First-principles data

HSE06@PBE run on 2H-WTe₂ (P6₃/mmc) finished: calculated smallest direct gap = 1.533 eV
HSE06@PBE run on Bi3 Sb1 Te6 (Cm) finished: calculated smallest direct gap = 0.665 eV
HSE06@PBE run on ordered W₀.₅Mo₀.₅Se₂ (Cm), 2D slab, 1L finished: calculated smallest direct gap = 1.964 eV [experiment: bulk W0.5Mo0.5Se2 (alloy, P63/mmc): smallest direct gap 1.56 eV (optical absorption at room temperature)]
HSE06@PBE run on Ge2 Si3 Sn1 (Imm2) finished: calculated smallest direct gap = 0.863 eV
PBEsol run on AgCoO2 (R-3m) finished: calculated smallest direct gap = 0.418 eV
HSE06 run on ilmenite NaSbO₃ finished: calculated smallest direct gap = 4.824 eV [experiment: band gap 3.6 eV (ilmenite)]
PBE run on MgZnO2 (R-3m), (10-10) surface, 4.4 Å film finished: calculated smallest direct gap = 0.892 eV [experiment: MgZnO2 (alloy, P63mc): band gap 4.5 eV (film)]
HSE06@PBE run on Al5 As3 In1 P3 (Cm), (010) face, 17.9-Å-thick slab finished: calculated smallest direct gap = 2.189 eV
PBEsol+D3(BJ) run on Ga2AlPAs2 (Cm), (010) surface, 7.9 Å film finished: calculated smallest direct gap = 1.341 eV
optB88-vdW run on ScSbSe2Te (R3m), sheet, 1 layer finished: calculated smallest direct gap = 1.354 eV
HSEsol run on ilmenite-type MgGeO₃ (R3̄), (0001) face, 4.6-Å-thick slab finished: calculated smallest direct gap = 4.929 eV [experiment: bulk MgGeO3 (Pbca): optical gap 5.68 eV (polycrystal, 295 K, diffuse reflectance)]
PBE run on MgCdS2 (P3m1), (11-20) surface, 10.2 Å film finished: calculated smallest direct gap = 2.372 eV
PBEsol run on Cl1 Cs1 O3 (Pmn2₁) finished: calculated smallest direct gap = 5.256 eV
PBE run on ordered Mg₀.₇₅Zn₀.₂₅O (I4/mmm), (100) face, 8.5-Å-thick slab finished: calculated smallest direct gap = 2.711 eV
r2SCAN run on Co1 Cu1 N4 Sr4 (C2/m) (remark: doubtful: the gap is so narrow that the bands may be crossed or inverted) finished: calculated smallest direct gap = 0.209 eV
HSE06 run on beta-Si₃N₄ (P6₃/m), (0001) face, 4.4-Å-thick slab finished: calculated smallest direct gap = 2.609 eV [experiment: bulk Si3N4 (c (cubic), Fd-3m): band gap 4.8 eV]
PBE+D3 run on Bi2 In1 S6 Sb1 (Cm), 2D slab, 1L finished: calculated smallest direct gap = 1.535 eV
PBE run on Nb2 O5 (P2₁/m), 2D slab, 2 monolayers finished: calculated smallest direct gap = 2.815 eV [experiment: bulk Nb2 O5 (orthorhombic T-phase, Pbam): band gap 3.42 eV (powder, UV-vis spectroscopy)]
PBE0@PBE run on ordered Mg₀.₅Cd₀.₅Te (I4̄2d), (110) face, 11.4-Å-thick slab finished: calculated smallest direct gap = 3.328 eV
HSE06 run on ordered Ga₀.₂Al₀.₈P (I4̄m2) finished: calculated smallest direct gap = 2.427 eV
HSE06@PBE run on ordered In₀.₅Ga₀.₅S (R3m) finished: calculated smallest direct gap = 1.570 eV
HSE06@PBE run on ordered WS₁.₅Se₀.₅ (Pm), 2D slab, 2 monolayers finished: calculated smallest direct gap = 2.235 eV
PBE run on half-Heusler LiInSn, (110) face, 4.7-Å-thick slab finished: calculated smallest direct gap = 0.663 eV
r²SCAN+rVV10 run on Bi1 Ge1 Sb1 Te4 (R3m), 2D slab, 2 monolayers (remark: doubtful: the gap is so narrow that the bands may be crossed or inverted) finished: calculated smallest direct gap = 0.078 eV [experiment: bulk Bi1 Ge1 Sb1 Te4 (trigonal, R-3m): band gap 0.2 eV]
GLLB-SC run on ordered Cd₀.₇₅Hg₀.₂₅S₀.₅Se₀.₅ (Cm), (010) face, 8.6-Å-thick slab finished: calculated smallest direct gap = 2.522 eV
HSE06 run on alpha-YbH₂, (110) face, 4.4-Å-thick slab (remark: 4f levels left out) finished: calculated smallest direct gap = 3.830 eV
rev-vdW-DF2 run on 6R-PbI2 (R-3m), sheet, 4 layers finished: calculated smallest direct gap = 2.232 eV [experiment: PbI2 (P63mc): optical gap 2.58 eV (nanostructure, 3 layers, 3 nm, 4 K, exciton photoluminescence peak wavelength)]
PBE run on ordered Cd₀.₂Hg₀.₄Zn₀.₄Te (Cm), (010) face, 4.4-Å-thick slab finished: calculated smallest direct gap = 2.238 eV
PBE0@PBE run on α-GeTe, (112̄0) face, 8.5-Å-thick slab finished: calculated smallest direct gap = 1.904 eV
r²SCAN+rVV10 run on I1 P1 Zr1 (P3m1), 2D slab, 2 monolayers finished: calculated smallest direct gap = 1.043 eV
LDA run on ZrS2 (P63/mmc), sheet, 1 layer finished: calculated smallest direct gap = 1.078 eV
r2SCAN run on LaNbO4 (I41/a) finished: calculated smallest direct gap = 4.733 eV [experiment: LaNbO4 (C2/c): optical gap 4.35 eV (from a fit that allows for excitons, at an unstated temperature, by diffuse reflectance, on a powder)]